crystal  symmetry  system  functional  remark  result  observed
NaLiRaSnS4  I-4, no. 82  -  TASK  doubtful  hole mass (harmonic mean over directions) 1.666 m_e  -
YGa  Cmcm  -2% uniaxial strain along [100]  BEEF-vdW  -  calculated band gap 0.00 eV  -
Pt4S5Te3  Pm, no. 6  shear strain of +4.5% between the [100] and [010] directions  r2SCAN+D3(BJ)  -  density of states within about 0.4 eV of the Fermi level 0.241 states/eV per atom; energy relative to the unstrained cell 8.316 meV/atom; shear stress 2.816 GPa  -
Y4SnSbS2  P2/m  -0.8% biaxial strain in the (010) plane  DFT-HSE06  -  volume 25.1 Å³/atom  -
Co2NiIr2Al5  P1  P1 order  HSEsol  doubtful: it includes the strain energy of another functional's geometry  energy relative to the Cm order 72.68 meV/atom  -
Mn3Al2Si  Cmmm, no. 65  -  DFT-PBEsol  -  density 5.627 g/cm³; mean distance to the nearest neighbour 2.507 Å; lattice constant a 3.808 Å; lattice constant b 11.33 Å; lattice constant c 3.378 Å; mean distance from the Si site to its 12 nearest neighbours 2.569 Å  -
elemental nitrogen  P-1, no. 2  uniaxially strained by +1.5% along [010]  DFT (LDA)  -  hole mass (harmonic mean over directions) 4.920 m_e  -
MgSc2N  P63/mmc, no. 194  -1.5% (0001) biaxial strain  DFT-HSE06  -  calculated band gap 0.00 eV  -
naphthalene  P21/c, no. 14  under an applied pressure of 1.5 GPa  TASK  -  hole mass (harmonic mean over directions) 2.469 m_e  -
phenanthrene (C14H10)  -  under an applied pressure of 4 GPa  r2SCANh  -  calculated band gap 3.19 eV  -
LaMnSiN  P4/nmm, no. 129  ferromagnetic (110) sheets with alternating magnetization  DFT-PBEsol  -  calculated band gap 0.00 eV  -
NaClF6  R-3  -  DFT-PBEsol  -  volume 13.0 Å³/atom  -
Zn2SnPbAs2Sb2  Ama2, no. 40  -  DFT-HSE06  -  calculated band gap 0.00 eV  -
CoAlGe  Imma, no. 74  -  vdW-DF3-opt2  -  density of states within about 0.4 eV of the Fermi level 0.623 states/eV per atom  -
SiGeO4  I-4, no. 82  -  optPBE-vdW  -  median energy of the optical transitions 11.57 eV  -
A15 V3Pd  -  -  OFR2  doubtful  density of states within about 0.2 eV of the Fermi level 1.572 states/eV per atom  -
MnMoPtNi  Pmmm, no. 47  -  MACE-MPA-0 (machine-learned potential)  -  formation energy -0.16 eV/atom  -
Cr2TaNbC4  R3m, no. 160  20% unlike-species pairs, R3m ordering  PBEsol+DMFT  -  largest lasting moment of a d shell in the paramagnet 1.182 μB; largest instantaneous moment of a d shell 2.215 μB; mass enhancement of the quasiparticles 2.272  -
CrB-type zirconium monosilicide  -  uniaxially strained by +0.75% along [100]  HISS  -  volume 17.4 Å³/atom  unstrained ZrSi (Cmcm): volume 17.49 Å³/atom (diffraction)
ZrNbCN  Pmma, no. 51  -0.5% (001) biaxial strain  DFT-PBEsol  -  reflectance at 589 nm 39.24 %; refractive index at 589 nm 2.375; extinction coefficient at 589 nm 2.060; refractive index at 193 nm 2.276; extinction coefficient at 193 nm 2.327  -
delafossite AgAlO2  R-3m  -2.4% uniaxial strain along [1-100], other dimensions held  SOGGA11  -  energy relative to the unstrained cell 6.813 meV/atom; uniaxial stress, positive in tension -7.408 GPa  -
delta-tungsten mononitride  P-6m2, no. 187  -  DFT-HSE06  doubtful: it includes the strain energy of another functional's geometry  energy relative to the Pnma structure 139.1 meV/atom  -
Ca3CoO  Pm-3m, no. 221  magnetic moments in a 120° spiral  DFT (LDA)  -  magnetic moment 0.00 μB/atom  -
Sr2MgCd3  Cm, no. 8  -  DFT-r2SCAN  -  formation energy -0.31 eV/atom  -